α-Zr₂N₂S | diffusion Monte Carlo on cohesion (with LDA's fixed nodes) | E_coh (DMC): 6.87 eV atom⁻¹
orthorhombic CaAlF₅ (Pnma, #62), compare: mixture | LDA against the same mixture | formation energy with respect to competing phases (LDA): 17 meV atom⁻¹
1T-MnSe₂ | DFT-r2SCAN | atomic volume: 22.2 A^3/atom [lab value: MnSe2 (Pa-3): volume 22.02 Å³/atom (diffraction)]
Ni4MnO5 (I4/mmm) | r2SCAN+U | E_f: -1.36 eV atom⁻¹